Simulation summary

hybrid DFT (HSE06) predicts that VSi2O6 (C2/c, No. 15) has a theoretical energy gap of 2.63 eV.

DFT (r2SCAN) predicts that Ba2Sr8Mg (001) (C2/m, No. 12) (slab thickness = 8.7 Å) has a theoretical energy gap of 0.00 eV.

hybrid DFT (HSE06) predicts that YZr4Ru5 (P4/mmm, No. 123) has a theoretical energy gap of 0.00 eV.

hybrid DFT (HSE06) predicts that Bi2InO4F (C2/m) has a theoretical energy gap of 3.46 eV.

DFT-PBEsol gives a (110) film of AuSn (~15 Å thick, outermost Au replaced by Ag) a theoretical energy gap of 0.00 eV.

DFT-PBEsol predicts that Sc2RhPd (Immm) has a theoretical energy gap of 0.00 eV.

hybrid DFT (HSE06) gives FePt4Zn (P4/mmm, No. 123) a theoretical energy gap of 0.00 eV.

HSE12 predicts that the (100) surface of CuTiGe (I4/mmm) (10.8 Å film) has a theoretical energy gap of 0.00 eV.

When In0.6Al0.4P (alloy, P63mc) is measured, the band gap is 2.23 eV (nanostructure, 300 K, photoluminescence). r2SCAN+SOC gives ordered In0.6Al0.4P (C2/m, No. 12) a theoretical energy gap of 0.00 eV.

DSH predicts that HgMg2ZnTe4 (Pmm2) has a theoretical energy gap of 2.12 eV.

DFT (LDA) predicts that Ba2NiO4 (I4/mmm, No. 139) has a theoretical energy gap of 0.00 eV.

evGW@r2SCAN predicts that MgBeGe2P4 (C2, No. 5) has a theoretical energy gap of 2.04 eV.